Task: estimate the r²SCAN+rVV10 result for Nd₂EuS₄ (I4̄2d, tetragonal).
Answer: atomic volume 22.6 Å^3/atom

Q: What does HSE06 give for In₂Se₂S (I4₁md, tetragonal)?
A: The atomic volume is 34.4 Å^3/atom.

Task: estimate the r²SCAN result for Sc₅Ga₃ (C2/m, monoclinic).
Answer: atomic volume 20.9 Å^3/atom

Q: What does vdW-DF3-opt2 give for Cu₂Sn (P4/nmm, tetragonal)?
A: The atomic volume is 15.9 Å^3/atom.

Q: What does r²SCAN+rVV10 give for TiNiGa (P-62m)?
A: The atomic volume is 13.5 Å^3/atom.
Measurements on it find a volume of 14.08 Å³/atom (diffraction).

Q: What does r²SCAN give for Ti₂CuSi₂ (C2/m, monoclinic)?
A: The atomic volume is 14.2 Å^3/atom.

Task: estimate the revTPSS result for W₃Si₄ (I4/mmm, tetragonal).
Answer: atomic volume 13.6 Å^3/atom

Q: What does r²SCAN give for SmAu2Si2 (I4/mmm)?
A: The atomic volume is 18.7 Å^3/atom.

Q: What does r²SCAN give for Mg₃Ni₂O₄(O₂) (C2/m, monoclinic)?
A: The atomic volume is 9.4 Å^3/atom.

Task: estimate the r²SCAN result for Tb(CN2)F (Cmcm).
Answer: atomic volume 11.8 Å^3/atom

Q: What does r²SCAN+rVV10 give for MgZn3S4 (P-43m)?
A: The atomic volume is 20.1 Å^3/atom.

Task: estimate the r²SCAN result for AgIn₃P₂Te₂ (P4̄m2, tetragonal).
Answer: atomic volume 29.6 Å^3/atom

Q: What does r²SCAN give for Zn₃AlO₄ (I4̄2m, tetragonal)?
A: The atomic volume is 11.8 Å^3/atom.

Q: What does r²SCAN give for Tl3NbS4 (I-43m)?
A: The atomic volume is 28.9 Å^3/atom.

Task: estimate the r²SCAN+U result for Cu₂Ti₃O₈ (C2/m, monoclinic).
Answer: atomic volume 10.9 Å^3/atom

Q: What does r²SCAN+rVV10 give for Ca2InTaO6 (P21/c)?
A: The atomic volume is 12.4 Å^3/atom.